Calculated properties

| crystal | symmetry | system | functional | remark | result | observed |
|---|---|---|---|---|---|---|
| Ti$_{3}$Cu intermetallic | Pm-3m | - | DFT-LDA | - | volume 14.6 Å³/atom | Ti3Cu (P4/mmm): volume = 15.53 Å³/atom (diffraction) |
| CuAuSn$_{6}$ intermetallic | R-3 | - | SevenNet-0 (machine-learned potential) | without LO-TO splitting | top optical phonon 167 cm-1 | - |
| ordered In$_{0.2}$Al$_{0.8}$P$_{0.2}$Sb$_{0.8}$ | I-4 | 1 GPa | DFT (PBEsol) | - | bulk modulus 61 GPa | - |
| bismuth telluride Bi$_{2}$Te$_{3}$ | R-3c | - | MACE-MPA-0 (machine-learned potential) | - | volume 38.5 Å³/atom | Bi2Te3 (R-3m): volume = 33.95 Å³/atom (diffraction) |
| LuAsO$_{4}$ | P2$_{1}$/c | - | r2SCAN meta-GGA | - | volume 10.8 Å³/atom | LuAsO4 (I41/amd): volume = 12.53 Å³/atom (diffraction) |
| calcium bismuth oxide CaBi$_{2}$O$_{6}$ | P-31m | - | DFT-LDA | doubtful: it includes the strain energy of another functional's geometry | energy of formation -1.67 eV/atom | - |
| cesium sodium ytterbium chloride Cs$_{2}$NaYbCl$_{6}$ | Fm-3m | biaxially strained by +1.2% in the (001) plane | r2SCAN meta-GGA | doubtful | hole mass (harmonic mean over directions) 1.825 m_e | - |
| Y3Pt2In3 | P-62m | - | GAM | doubtful: it includes the strain energy of another functional's geometry | energy of formation -0.61 eV/atom | - |